According to r2SCAN, Zr3Si3N8 in R3 (+2.4% biaxial strain in the (0001) plane) has a strain energy Es of 11.23 meV per atom and a mean biaxial stress (tension positive) of 6.158 GPa.

At the PBE+U level, Al2Ba4EuSi7 in C2/m, No. 12 shows a magnetic moment of 0.51 μB per atom.

At the SevenNet-l3i5 (machine-learned potential) level, ordered Hf0.25Zr0.75Se2 in P-43m, No. 215 shows a volume per atom of 24.3 Å³/atom.

At the PBEsol level, YRu2Si2 in I4/mmm (at 4 GPa) shows a volumetric change of -2.300 %.

At the PBE level, AlO3Y in R-3c, No. 167 shows a mass per unit volume of 5.250 g/cc, an average nearest-neighbor distance ⟨dNN⟩ of 1.976 Å, a lattice constant a of 5.306 Å, a c-axis lattice parameter of 12.76 Å and a min. NN distance for Al of 1.908 Å. In experiments on AlO3Y (perovskite, Pnma), the density is 5.35 g/cm³ (from unit-cell volume).

According to PBEsol, HfZr2CrF12 in R-3m (+1.2% biaxial strain in the (0001) plane) has an electronic density of states near the Fermi level (within about 0.4 eV) of 0.551 states/eV per atom, a spin polarisation near the Fermi level of -2.67 %, a maximum site-projected spin moment of 3.950 μB, a strain energy Es of 0.514 meV per atom and a mean biaxial stress (tension positive) of 0.395 GPa.

According to r2SCAN, BaSr2Ti3O9 in P-3m1 (-0.5% biaxial strain in the (0001) plane) (remark: doubtful) has a harmonic average of the effective mass of holes over crystal directions of 1.160 m_e.

According to MACE-MPA-0 (machine-learned potential), CuLi2Sb in Fm-3m, No. 225 has a lowest ω_opt(Γ) (< 0 if imaginary) of -51.84 cm⁻¹.

At the LDA level, α-quartz O2Si shows a volume per atom of 11.5 Å³/atom. As measured, O2Si (P3121) has a volume of 12.58 Å³/atom (diffraction).

At the r2SCAN level, C3MoN3Nb5 in P3m1, No. 156 ((0001) biaxial strain, ε = -1.5%) shows a volume per atom of 10.6 Å³/atom.

According to PBE, a sheet of Br2Hg has an E_vac − E_CBM of 4.99 eV.

At the HSEsol level, Cs2PtCl6 in Fm-3m (+0.75% uniaxial strain along [001]) shows a computed bandgap energy of 3.42 eV. When unstrained Cs2PtCl6 (Fm-3m) is measured, the optical gap is 2.16 eV (powder).

At the LDA level, Ruddlesden-Popper Ba2O4Pb (+5.4% shear deformation between [001] and [110]) shows an average high-frequency dielectric constant of 5.309 and a long-wavelength index of refraction (isotropic average) of 2.304.

At the GW (G0W0 from PBE) level, wurtzite GaP in P6_3mc, No. 186 (-1.6% [0001] uniaxial strain) shows a computed Eg (direct) of 1.875 eV. When GaP (P63mc) is measured, the band gap is 2.19 eV (nanostructure, film, 10 K, photoluminescence excitation).

At the PBEsol level, C2Ge2Si3Sn in Pmm2, No. 25 ((100) biaxial strain, ε = +2.4%) shows a maximum first-shell C–neighbour separation r_max of 2.029 Å and a perpendicular strain ε⊥ along the (100) normal of -1.636 %.

At the AM05 level, TiP in Fm-3m (started as C2/m) (remark: doubtful: it includes the strain energy of another functional's geometry) shows a ΔE relative to P63/mmc of -41.97 meV per atom.

According to PBEsol, AlO6ScY2 in P-6m2, No. 187 (at 1.5 GPa) has a volumetric change of -0.854 %.

At the revPBE+D3(BJ) level, SrHgPBr in Pmm2 (-2% uniaxial strain along [010]) shows a strain energy Es of 1.446 meV per atom and an axial stress under uniaxial loading (tensile positive) of -0.781 GPa.

At the PBE+rVV10L level, Ta2O5 in Cmmm (remark: doubtful) shows an electron effective mass of 0.41 m_e.

At the MACE-MPA-0 (machine-learned potential) level, CaOPdS in Pmmm, No. 47 (remark: without LO-TO splitting) shows a highest optical phonon frequency at Γ of 427 cm⁻¹.

According to PBE0, ordered Mg0.5Zn0.5O in P3m1, No. 156 (-1.5% [11-20] uniaxial strain) has a computed Eg (direct) of 4.192 eV. In experiments on Mg0.5Zn0.5O (alloy, P63mc), the band gap is 4.5 eV (film).

At the PBEsol level, O5TiW in I4mm, No. 107 (in the HfWO5 lattice) shows a computed bandgap energy of 0.50 eV.

At the Tersoff (force field) level, ordered Ge0.4Si0.6 in R3m, No. 160 ((0001) biaxial strain, ε = +1.2%) shows a strain energy Es of 3.765 meV per atom and a mean biaxial stress (tension positive) of 2.352 GPa.

At the MACE-MPA-0+D3(BJ) (machine-learned potential) level, L12 Pd3Sn (remark: without LO-TO splitting) shows a highest optical phonon frequency at Γ of 211 cm⁻¹.

At the PBE level, YSc2N3 in C2/m (+3% biaxial strain in the (100) plane) shows a volume per atom of 13.2 Å³/atom.

At the LAK level, Cu3Se2 in P-42_1m, No. 113 (+6.75% shear deformation between [001] and [110]) shows an electronic density of states near the Fermi level (within about 0.2 eV) of 0.766 states/eV per atom.

According to PBEsol, LiNiSn2 in P-3m1, No. 164 has a volume per atom of 19.8 Å³/atom.

At the LDA level, AlLu2O6Sc in P-6m2, No. 187 shows an electron effective mass of 0.81 m_e.

According to r2SCAN+rVV10, LaO6ScY2 in R3, No. 146 (remark: doubtful: it includes the strain energy of another functional's geometry) has a heat of formation of -3.86 eV/atom.

At the PBE level, Ag4CoFe3Pt4 in Pmm2, No. 25 shows a heat of formation of 0.08 eV/atom.

At the PBE level, PtSiZr in Pnma, No. 62 ((001) biaxial strain, ε = +1.5%) shows a computed bandgap energy of 0.00 eV.

At the PET-OMat-S (machine-learned potential) level, Ca3Fe2O6 in I4/mmm shows a lowest ω_opt(Γ) (< 0 if imaginary) of -25.55 cm⁻¹.